Mo3B4 in Immm was studied in r²SCAN, where its lattice constant a equals 3.071 Å, its lattice constant b equals 3.149 Å, its lattice constant c equals 13.90 Å, its density equals 8.179 g/cm³, its mean distance to the nearest neighbour equals 2.026 Å and its mean distance from B to its 2 nearest neighbours equals 1.818 Å.
Within r²SCAN, a Si-for-P substitution in In4PAs2Sb in #1 (1 in every 4 substituted) is found to have a lattice constant a of 4.346 Å, a lattice constant b of 7.576 Å, a lattice constant c of 7.575 Å, a mean distance from the doped site to its 4 nearest neighbours of 2.586 Å and a change in volume per atom of 0.151 %.
An Au-for-Ni substitution in RuPt2NiAl4 in #139 (1 in every 4 substituted) was studied in r²SCAN, where its lattice constant a equals 5.799 Å, its lattice constant c equals 6.511 Å, its mean distance from the doped site to its 14 nearest neighbours equals 2.854 Å and its change in volume per atom equals 1.635 %.
Within HSE06, a Se-for-Cl substitution in PbFCl-type calcium hydride chloride (1 in every 16 substituted) is found to have a lattice constant a of 3.811 Å, a lattice constant c of 7.090 Å, a mean distance from the doped site to its 9 nearest neighbours of 3.000 Å and a change in volume per atom of 1.108 %.
InSnI3 in #148 was studied in r²SCAN, where its lattice constant a equals 8.120 Å and its lattice constant c equals 23.80 Å.
Within r²SCAN, NbIr in Pmma is found to have a lattice constant a of 13.73 Å, a lattice constant b of 2.860 Å and a lattice constant c of 4.847 Å.
Within PBEsol, a Zn-for-Co substitution in TaRuCoPt in #47 (1 in every 8 substituted) is found to have a lattice constant a of 3.746 Å, a lattice constant b of 3.748 Å, a lattice constant c of 3.944 Å, a mean distance from the doped site to its 12 nearest neighbours of 2.733 Å and a change in volume per atom of 0.793 %.
LaRhZn11 in #2 was studied in r²SCAN, where its lattice constant a equals 5.075 Å, its lattice constant b equals 6.827 Å and its lattice constant c equals 6.840 Å.
Within r²SCAN, Bi substituting for Sb (site 3 of 3) in In6P2AsSb3 in Pm (1 in 6) is found to have a lattice constant a of 7.712 Å, a lattice constant b of 4.437 Å, a lattice constant c of 10.88 Å, a mean distance from the doped site to its 4 nearest neighbours of 2.852 Å and a change in volume per atom of 0.749 %.
Within r²SCAN, Al substituting for Mg in MgTiTa in P4/nmm (12.5% Al) is found to have a lattice constant a of 3.293 Å, a lattice constant c of 10.44 Å, a mean distance from the doped site to its 13 nearest neighbours of 3.093 Å and a change in volume per atom of -1.762 %.
IrNi6Ag in #123 was studied in PBEsol, where its lattice constant a equals 3.602 Å, its lattice constant c equals 7.177 Å, its density equals 11.63 g/cm³, its mean distance to the nearest neighbour equals 2.512 Å and its mean distance from Ni to its 12 nearest neighbours equals 2.544 Å.
Cd substituting for Zn in Cu2ZnSiSe4 in Pmn21 (12.5% Cd) was studied in HSE06, where its lattice constant a equals 7.809 Å, its lattice constant b equals 6.839 Å, its lattice constant c equals 6.498 Å, its mean distance from the doped site to its 4 nearest neighbours equals 2.641 Å and its change in volume per atom equals 0.737 %.
A Li-for-Sc substitution in B1 scandium monosulfide (6.25% Li doping) was studied in r²SCAN, where its lattice constant a equals 5.214 Å, its mean distance from the doped site to its 6 nearest neighbours equals 2.585 Å and its change in volume per atom equals -0.178 %.
Within PBEsol, thortveitite (scandium disilicate) is found to have a lattice constant a of 6.479 Å, a lattice constant b of 8.488 Å and a lattice constant c of 4.696 Å. Experiment gives it a = 6.505, b = 8.501, c = 4.68 Å (295 K, powder X-ray diffraction, on the paper's own axes).
An Ag-for-Pd substitution in Ir2PdZn4 in #139 (1 in every 4 substituted) was studied in r²SCAN, where its lattice constant a equals 6.000 Å, its lattice constant c equals 5.878 Å, its mean distance from the doped site to its 8 nearest neighbours equals 2.623 Å and its change in volume per atom equals 0.722 %.
Within r²SCAN, a Br-for-Se substitution in Ag2AlBSe4 in #82 (1 in every 16 substituted) is found to have a lattice constant a of 5.891 Å, a lattice constant c of 10.15 Å, a mean distance from the doped site to its nearest neighbour of 2.347 Å and a change in volume per atom of 0.632 %.
A Pb-for-Lu substitution in zircon lutetium orthovanadate (1 in every 6 substituted) was studied in PBEsol, where its lattice constant a equals 7.039 Å, its lattice constant c equals 6.223 Å, its mean distance from the doped site to its 8 nearest neighbours equals 2.405 Å and its change in volume per atom equals 1.702 %.
Within r²SCAN, In2Ga6N7As in #156 is found to have a lattice constant a of 3.363 Å and a lattice constant c of 22.30 Å.
Within r2SCAN+D3(BJ), In3Se2S in #12 is found to have a lattice constant a of 11.63 Å, a lattice constant b of 4.050 Å and a lattice constant c of 14.09 Å.
Mn substituting for Ni in SrNi2Zn3 in P6/mmm (1 in 12) was studied in r²SCAN, where its lattice constant a equals 5.433 Å, its lattice constant c equals 3.889 Å, its mean distance from the doped site to its 6 nearest neighbours equals 2.589 Å and its change in volume per atom equals 1.218 %.
Cd3ZnO4 in #65 was studied in PBEsol, where its lattice constant a equals 6.525 Å, its lattice constant b equals 9.182 Å, its lattice constant c equals 3.280 Å, its density equals 7.887 g/cm³, its mean distance to the nearest neighbour equals 2.216 Å and its mean distance from Cd to its 6 nearest neighbours equals 2.342 Å.
An Al-for-Zn substitution in Cd3ZnS3Se in #38 (1 in every 4 substituted) was studied in r²SCAN, where its lattice constant a equals 4.117 Å, its lattice constant b equals 8.256 Å, its lattice constant c equals 11.72 Å, its mean distance from the doped site to its 4 nearest neighbours equals 2.326 Å and its change in volume per atom equals 1.104 %.
Within PBEsol, an As-for-Cd substitution in cadmium cyanamide (CdCN2) in #166 (1 in every 8 substituted) is found to have a lattice constant a of 3.530 Å, a lattice constant c of 14.45 Å, a mean distance from the doped site to its 6 nearest neighbours of 2.301 Å and a change in volume per atom of -0.162 %.
Ge substituting for C (next to 1 Si and 3 Ti) in Ti2SiMoC4 in P3m1 (1 in 16) was studied in r²SCAN, where its lattice constant a equals 3.270 Å, its lattice constant c equals 11.05 Å, its mean distance from the doped site to its 4 nearest neighbours equals 2.335 Å and its change in volume per atom equals 3.765 %.